formula; symmetry; case; functional; remark; result; measured
Mg3BN3 (magnesium boronitride); No. 123; (110) surface, 6.5 Å film; SCAN+rVV10; -; calculated Eg 0.97 eV; -
CuB2SnO6; No. 2; -; r2SCAN+rVV10; -; "calculated largest gap near EF 1.632 eV; calculated electronic gap between occupied and empty levels 1.221 eV"; -
Fe4CoPt3; I4/mmm; (100) surface, 9.4 Å film; DFT (r2SCAN); -; "mean nearest-neighbour (NN) spacing 2.554 Å; slab thickness d between the centres of the outermost atoms 8.017 Å; shortest interatomic distance 2.473 Å"; -
In5AlP4Sb2; No. 156; neutral vacancy on the phosphorus sublattice (site 1 of 4), 36-atom cell, from the pure elements; SevenNet-0 (machine-learned potential); -; ΔEf 1.13 eV; -
Co3Pd2; P3m1; -; EAM (force field); -; bulk modulus 179 GPa; -
YTi6Sn4; No. 166; (10-11) surface, 9.6 Å film; DFT (PBEsol); -; work function φ 3.91 eV; -
Ca2Al3GaB4O14; No. 146; -; MACE-MPA-0 (machine-learned potential); -; cell volume per atom 13.6 Å³ per atom; -
Ti2WNi; Cmmm; -; DFT (PBEsol); -; Debye temperature derived from elastic moduli 348.5 K; -
Pd8SbP2; C2/m; (100) surface, 3.5 Å film; hybrid DFT (HSE06); -; calculated Eg 0.00 eV; -
Sr2MgAu; P4/mmm; -; DFT (r2SCAN); -; average DOS within approximately ±0.2 eV of the Fermi level 0.754 states/eV per atom; -
Ge4SSe3; Pm; neutral Se interstitial, 32-atom cell; hybrid DFT (HSE06); -; "calculated largest gap near EF 1.353 eV; calculated electronic gap between occupied and empty levels 1.353 eV"; GeS0.25Se0.75 (alloy, Pnma): band gap 1.27 eV (nanostructure, diffuse reflectance)
Ir3InAl2; No. 123; (110) surface, 6.3 Å film; WC; -; average DOS within approximately ±0.2 eV of the Fermi level 0.692 states/eV per atom; -
YSeF (yttrium selenide fluoride); No. 194; (11-20) surface, 9.9 Å film; hybrid DFT (HSE06); -; calculated Eg (direct) 3.154 eV; -
Zr4FeCu3; No. 123; -; PET-OMat-S (machine-learned potential); -; "elastic stiffness c44 35.34 GPa; Poisson's ratio νH in the Hill approximation 0.381; longitudinal sound speed in the polycrystalline material 4.581 km/s; transverse acoustic velocity vT in polycrystalline form 2.009 km/s; Debye temperature derived from elastic moduli 262.2 K"; -
Ba3In4Ge2; No. 12; neutral indium self-interstitial, 27-atom cell, from the pure elements; DFT (PBEsol); -; ΔEf 0.96 eV; -
Sr8Ag; No. 139; (101) surface, 8.4 Å film; DFT (PBEsol); -; surface energy 0.37 J/m^2; -
GaAl4PAs4; Imm2; (100) surface, 4.0 Å film; DFT (r2SCAN); -; electron affinity (EA) 3.57 eV; -
MgPb5S2Se4; No. 2; -; hybrid DFT (HSE06); -; "calculated largest gap near EF 1.136 eV; calculated electronic gap between occupied and empty levels 1.136 eV"; -
Y3In3ZrTe8; No. 166; neutral zirconium on the indium site, 30-atom cell, from the pure elements; MACE-MPA-0 (machine-learned potential); -; ΔEf 0.99 eV; -
chalcopyrite zinc silicon nitride; -; aluminum-on-zinc substitution, 1 in 8; hybrid DFT (HSE06); -; "calculated largest gap near EF 4.230 eV; calculated electronic gap between occupied and empty levels 0.000 eV"; -
Cs2Li2ThSe4; C2/m; neutral Se vacancy (3-fold site), 27-atom cell; DFT (PBEsol); doubtful; "net spin magnetisation per cell 0.218 μB; largest atomic spin magnetic moment 0.033 μB"; -
Al2C; No. 164; -; DFT (r2SCAN); -; average DOS within approximately ±0.4 eV of the Fermi level 0.143 states/eV per atom; -
NdCuGa3; No. 107; -; DFT (r2SCAN); -; heat of formation -0.58 eV per atom; -
Fe6Co; No. 148; (11-20) surface, 15.7 Å film; DFT (r2SCAN); -; work function φ 4.31 eV; -